| formula | case | method | cell volume per atom [Å^3/atom] | measured |
|---|---|---|---|---|
| B1 PbS | initial space group R3m | r2SCAN meta-GGA | 26.4 | volume = 25.91 Å³/atom (150 K, diffraction) |